DFT results

Task: estimate the HSE06 hybrid DFT result for ZrPd2Au [I4/mmm].
Answer: frequency of the lowest Γ-point optical mode (negative values denote imaginary frequencies) 120.8 cm-1

Q: What does HSEsol give for monoclinic Mg₄SSeTe₂ [Cm, #8]?
A: The frequency of the lowest Γ-point optical mode (negative values denote imaginary frequencies) is 48.34 cm-1.

Task: estimate the r2SCAN+D3(BJ) result for rhombohedral LiSc₂TaO₆ [R3, #146] (+1.5% biaxial strain in the (0001) plane).
Answer: mean atomic volume 11.6 Å³ per atom

Q: What does HISS give for tetragonal TaPt [P4/mmm, #123]?
A: The mean atomic volume is 15.9 Å³ per atom.

Q: What does DFT (PBEsol) give for cubic RbNa₂As [Fm3̄m, #225]?
A: The formation energy is -0.32 eV per atom.

Task: estimate the WC result for tetragonal RbMgH₂F [P4/mmm, #123].
Answer: mean atomic volume 13.6 Å³ per atom

Q: What does QSGW give for orthorhombic BaMg₂O₃ [Immm, #71] (at 8 GPa)?
A: The calculated band gap is 6.35 eV.

Task: estimate the DFT (PBEsol) result for trigonal CaInSnH [P3m1, #156].
Answer: mean atomic volume 22.1 Å³ per atom

Q: What does DFT-LDA give for ZnSiN2 [I-42d] (+2.4% biaxial strain in the (001) plane)?
A: The calculated band gap is 3.13 eV.

Q: What does DFT (PBEsol) give for Cu2Ge4Sb5As [Cm]?
A: The frequency of the lowest Γ-point optical mode (negative values denote imaginary frequencies) is 40.44 cm-1.

Q: What does r2SCAN meta-GGA give for WZ indium phosphide (-4.5% biaxial strain in the (10-10) plane)?
A: The mean atomic volume is 24.3 Å³ per atom.
When unstrained InP (F-43m) is measured, the volume is 25.27 Å³/atom (diffraction).

Q: What does DFT (PBEsol) give for InAl3N2As2 [P3m1] (+1.2% shear strain between [1-100] and [11-20])?
A: The frequency of the lowest Γ-point optical mode (negative values denote imaginary frequencies) is 50.31 cm-1.

Q: What does HSE06 hybrid DFT give for tetragonal Ge₂Si [I4₁/amd, #141] (+2% biaxial strain in the (110) plane, other dimensions held)?
A: The calculated minimum direct energy gap is 1.086 eV.

Q: What does SevenNet-0 (machine-learned potential) give for trigonal SrLaAg₂Si₂ [P3̄m1, #164]?
A: The mean atomic volume is 24.7 Å³ per atom.

Task: estimate the r2SCAN+D3(BJ) result for trigonal Mg₃Ga₃Si₂TaO₁₄ [P321, #150].
Answer: average electron effective mass 0.62 m₀

Q: What does DFT (PBEsol) give for tetragonal NbIn₂ [P4/mmm, #123]?
A: The formation energy is -0.02 eV per atom.

Task: estimate the HSE06 hybrid DFT result for tetragonal MnCoSi₄ [P4/mmm, #123] (on the lattice of MnOsSi4) (remark: without LO-TO splitting).
Answer: top zone-centre optical mode 484 cm-1

Task: estimate the r2SCAN+D3(BJ)-ATM result for trigonal calcium nitride [P3̄m1, #164].
Answer: mean atomic volume 16.9 Å³ per atom

Q: What does SG4 give for trigonal InGa₄AlP₆ [P3m1, #156]?
A: The directionally averaged hole effective mass (harmonic mean) is 0.296 m₀.

Q: What does GAM give for tetragonal CaZn₂In [P4/mmm, #123]?
A: The formation energy is -0.06 eV per atom.

Task: estimate the BEEF-vdW result for orthorhombic ordered Sn₀.₁Ge₀.₃Si₀.₆ [Imm2, #44] (-1.5% biaxial strain in the (100) plane) (remark: doubtful: differences from other cells or methods may come from unequal k-meshes, smearings or other settings; without LO-TO splitting).
Answer: top zone-centre optical mode 482 cm-1

Task: estimate the DFT-LDA result for ZnSnSb2 [I-42d] (+3.6% biaxial strain in the (001) plane) (remark: without LO-TO splitting).
Answer: top zone-centre optical mode 196 cm-1

Q: What does DFT-LDA give for monoclinic TiSi₂O₆ [C2, #5]?
A: The calculated band gap is 4.45 eV.

Task: estimate the r2SCAN meta-GGA result for TaP [I41md] (remark: without LO-TO splitting).
Answer: top zone-centre optical mode 411 cm-1
As measured, TaP (I41md) has a highest zone-centre phonon of 411 cm⁻¹ (single crystal, Raman at room temperature).